Q: What does HSE06 give for monoclinic NaYW$_{2}$O$_{8}$ (#12)?
A: The calculated min. direct gap is 5.16 eV and the calculated E$_{gap}$ with SO coupling is 5.09 eV.

Q: What does r2SCAN give for tetragonal Ba₂ErO₃Cl (P4/nmm, no. 129) (spin polarisation off) (remark: 4f levels left out)?
A: The calculated min. direct gap is 3.91 eV.

As measured, AlN (2H, P63mc) has a band gap of 6.2 eV (direct).
Task: estimate the r2SCAN+rVV10 result for wurtzite AlN (P63mc) (no spin).
Answer: calculated min. direct gap 4.87 eV

Q: What does HSE06 give for Sm3TmO6 (R-3) (remark: 4f levels left out)?
A: The calculated min. direct gap is 5.61 eV and the calculated E$_{gap}$ with SO coupling is 5.57 eV.

Q: What does HSE06 give for orthorhombic Mg$_{2}$GeSiN$_{4}$ (#31)?
A: The calculated min. direct gap is 3.97 eV.

Q: What does HSE06 give for AgMg2GaS4 (Pmn21)?
A: The calculated min. direct gap is 3.43 eV.

Task: estimate the HSE06 result for tetragonal Ag$_{2}$ZnSiTe$_{4}$ (#82).
Answer: calculated min. direct gap 1.56 eV, calculated E$_{gap}$ with SO coupling 1.34 eV, theoretical density 5.65 g/cc and formation energy with respect to competing phases -17 meV/atom

Task: estimate the HSE06 result for orthorhombic BaMn$_{2}$O$_{3}$ (#71).
Answer: calculated min. direct gap 3.05 eV, theoretical density 5.80 g/cc and formation energy with respect to competing phases 3 meV/atom

Task: estimate the HSE06 result for P4S3I2 (P-1).
Answer: calculated min. direct gap 2.89 eV and calculated E$_{gap}$ with SO coupling 2.85 eV

Task: estimate the HSE06 result for rhombohedral CaZrO$_{3}$ (#161).
Answer: calculated min. direct gap 6.18 eV

As measured, La3Ga5SnO14 (P321) has a band gap of 4.6 eV (UV-vis absorption edge) and a band gap of 4.6 eV (langasite family).
Q: What does HSE06 give for trigonal La$_{3}$Ga$_{5}$SnO$_{14}$ (#150)?
A: The calculated min. direct gap is 5.27 eV and the calculated E$_{gap}$ with SO coupling is 5.16 eV.

Q: What does r2SCANh give for monoclinic Sc$_{3}$MoN$_{4}$ (#13)?
A: The calculated min. direct gap is 1.45 eV, the theoretical density is 5.46 g/cc and the formation energy with respect to competing phases is -15 meV/atom.

Task: estimate the HSE06 result for rhombohedral TlSmTe$_{2}$ (#166) (remark: 4f levels left out).
Answer: calculated min. direct gap 1.82 eV and calculated E$_{gap}$ with SO coupling 0.80 eV

Task: estimate the HSE06 result for tetragonal YAgTe$_{2}$ (#113).
Answer: calculated min. direct gap 1.48 eV and calculated E$_{gap}$ with SO coupling 1.39 eV

Task: estimate the r2SCAN+rVV10 result for orthorhombic Ag$_{2}$SiO$_{3}$ (#19).
Answer: calculated min. direct gap 0.98 eV

Task: estimate the HSE06 result for monoclinic AuIn$_{3}$O$_{6}$ (#12).
Answer: calculated min. direct gap 1.70 eV, calculated E$_{gap}$ with SO coupling 1.56 eV, theoretical density 7.39 g/cc and formation energy with respect to competing phases 302 meV/atom

In the lab, SrAl2O4 (P21) shows a band gap of 6.5 eV.
Q: What does HSE06 give for orthorhombic SrAl$_{2}$O$_{4}$ (#62)?
A: The calculated min. direct gap is 6.27 eV, the calculated E$_{gap}$ with SO coupling is 6.27 eV, the theoretical density is 4.83 g/cc and the formation energy with respect to competing phases is 182 meV/atom.

Q: What does HSE06 give for rhombohedral CuAlP$_{2}$S$_{6}$ (#146)?
A: The calculated min. direct gap is 3.39 eV.

Q: What does r2SCAN give for Cd2SiTe4 (I-42m)?
A: The calculated min. direct gap is 2.02 eV.

As measured, Fe2SiO4 (Pnma) has a density of 4.393 g/cm³ (fayalite, 298 K).
Q: What does HSE06 give for orthorhombic Fe$_{2}$SiO$_{4}$ (#62)?
A: The calculated min. direct gap is 3.21 eV, the theoretical density is 4.40 g/cc and the formation energy with respect to competing phases is -30 meV/atom.

Task: estimate the HSE06 result for orthorhombic Y$_{2}$WO$_{6}$ (#19).
Answer: calculated min. direct gap 4.85 eV

Task: estimate the HSE06 result for tetragonal Ag$_{2}$InGaS$_{4}$ (#82).
Answer: calculated min. direct gap 1.83 eV and calculated E$_{gap}$ with SO coupling 1.82 eV

Q: What does HSE06 give for tetragonal Ba$_{4}$Sb$_{2}$O (#107)?
A: The calculated min. direct gap is 1.19 eV, the calculated E$_{gap}$ with SO coupling is 0.99 eV, the theoretical density is 5.25 g/cc and the formation energy with respect to competing phases is -46 meV/atom.

Task: estimate the HSE06 result for triclinic Ag$_{2}$CdGeTeSe$_{3}$ (#1).
Answer: calculated min. direct gap 1.19 eV

Q: What does r2SCAN give for PbTiO3 (Amm2)?
A: The calculated min. direct gap is 2.83 eV.

Q: What does r2SCAN+rVV10 give for Ag2InTe3 (P-1) (no spin)?
A: The calculated min. direct gap is 0.06 eV.

Task: estimate the HSE06 result for monoclinic Cu$_{2}$HgSiTeS$_{3}$ (#8).
Answer: calculated min. direct gap 1.34 eV, calculated E$_{gap}$ with SO coupling 1.24 eV, theoretical density 5.58 g/cc and formation energy with respect to competing phases 82 meV/atom

Q: What does HSE06 give for Sr2LaSbO6 (P21/c)?
A: The calculated min. direct gap is 5.72 eV and the calculated E$_{gap}$ with SO coupling is 5.51 eV.

In experiments on NaCuZrSe3 (Pnma), the band gap is 1.0 eV (powder, diffuse reflectance).
Task: estimate the HSE06 result for orthorhombic NaCuZrSe$_{3}$ (#62).
Answer: calculated min. direct gap 1.03 eV and calculated E$_{gap}$ with SO coupling 0.99 eV

Q: What does HSE06 give for olivine-type LiScSiO$_{4}$?
A: The calculated min. direct gap is 6.66 eV, the theoretical density is 3.20 g/cc and the formation energy with respect to competing phases is -12 meV/atom.

Task: estimate the HSE06 result for Pb4Ti3TeO13 (R3m).
Answer: calculated min. direct gap 3.21 eV and calculated E$_{gap}$ with SO coupling 2.26 eV

Q: What does HSE06 give for monoclinic KCuTiTe$_{3}$ (#11)?
A: The calculated min. direct gap is 0.31 eV.